DD-r2SCANH with spin-orbit coupling predicts that Bi6 O19 Sr4 (I23, No. 197) has a DD-r²SCANH direct–fundamental gap difference E_g,dir − E_g of 0.00 eV.
the study of a defect (r2SCAN+rVV10, along one configuration coordinate) predicts that a substitutional chromium impurity at the indium site in In1 P1 has a full width at half maximum of the defect emission at 300 K of 0.28 eV and a Huang–Rhys parameter S of the defect center of 8.4.
DFT (r2SCAN) gives the Al12 Ba1 O24 Se2 Sr7(112̄0) surface (R3m, No. 160) a valence band maximum below the vacuum level of 3.28 eV.
DFT (r2SCAN) predicts that Hf5 Nb1 Si4 (P4/m, No. 83) (remark: 34% if the elements aren't told apart) has an area fraction of the dominant facet family in the Wulff shape of 19.2 %.
DFT (r2SCAN) predicts that Pd15 Se32 Ta1 (P1, No. 1) has a bulk modulus B of 39 GPa.
DFT (r2SCAN) gives a neutral In vacancy in InAlSb2 (P-4m2) a change in total cell magnetization due to one vacancy of 1.85 μ_B.
DFT (r2SCAN) predicts that the In2 O5 Sn1(013) surface (Pnma, No. 62) has a valence band maximum below the vacuum level of 6.87 eV.
DFT (r2SCAN) gives Rb3PbF6 (P21/c) a volume of 21.4 Å³ per atom.
DFT (r2SCAN) gives the O48 Rh16 Se1 W7(010) surface (Fmmm, No. 69) a γ_surf of 1.20 J/m^2.
the RPA on the bulk modulus (on r2SCAN's orbitals) predicts that B20 CoSi (P213) has a random phase approximation (RPA) bulk modulus B of 231 GPa. In the lab, CoSi (P213) shows a bulk modulus of 207 GPa.
DFT (PBEsol) gives S1 Sb3 Sc4 (Cmmm, No. 65) a bulk modulus B of 78 GPa.
DFT (r2SCAN) gives Pd3 Sn4 (C2/m, No. 12) a formation energy per atom of -0.42 eV per atom.
DFT (r2SCAN) gives Ba1 Th31 (Pm3̄m, No. 221) a net magnetic moment μ of 0.00 Bohr magnetons per atom.
DFT (r2SCAN) gives a neutral S vacancy in CoAsS (P213) (S-rich) a defect formation enthalpy ΔH_f of 3.48 eV.
the study of adsorption in HSE06 (starting from r2SCAN's structures) predicts that the Ga1 Rh2 Zr1(112) surface (I4/mmm, No. 139) has a ΔE_Cl* (HSE06) of -1.65 eV, a HSE06 adsorption energy of CO of -1.59 eV and an atomic chlorine adsorption energy minus CO adsorption energy with the HSE06 hybrid functional of -0.06 eV.
the study of a defect (r2SCAN, against HSE06's band edges) predicts that a substitutional nitrogen impurity at the oxygen site in Ag2 Hf1 O6 Te1 (R3, No. 146) has a defect formation energy for a midgap Fermi level, minimized over the allowed atomic chemical potentials of 4.53 eV.